Crystal & Space group & System & Functional & Remark & Result & measured \\
\hline
Si5Ge7N16 & P1 & O substituting for N (site 10 of 16), 1 in 16 & DFT (PBE) & - & substitutional energy -0.37 eV & - \\
Al$_2$AsSb(11$\bar{2}$0) & R3m & slab thickness = 6.3 Å & LAK & - & ionization energy 5.27 eV & - \\
delafossite PdCoO$_2$(11$\bar{2}$0) & - & slab thickness = 8.6 Å & DFT (PBE) & - & workfunction 4.70 eV & PdCoO2 (R-3m): work function 7.8 eV (single crystal, (0001) face, scanning tunnelling microscopy) \\
HfSi & P63/mmc & (11-20) surface, 13.1 Å film & DFT (PBEsol) & - & workfunction 4.39 eV & - \\
BiSc$_3$Se$_2$Te$_3$S & - & sheet & PBE+SOC & doubtful: it includes the strain energy of another functional's geometry & mixing enthalpy ΔH$_{mix}$ with respect to BiSc$_3$Se$_2$Te$_4$ and BiSc$_3$Se$_2$S$_4$ in the same 2D structure -18.79 meV per atom & - \\
ZrNCl & R$\bar{3}$m & sheet, 1-layer slab & HSE06 hybrid DFT & - & electron affinity 4.47 eV & - \\
MoSeS & - & sheet & HSE06@PBE & doubtful & electron affinity 3.77 eV & - \\
YGaAlN$_3$ & P2$_1$ & - & WC & - & calculated lowest direct bandgap 2.482 eV & - \\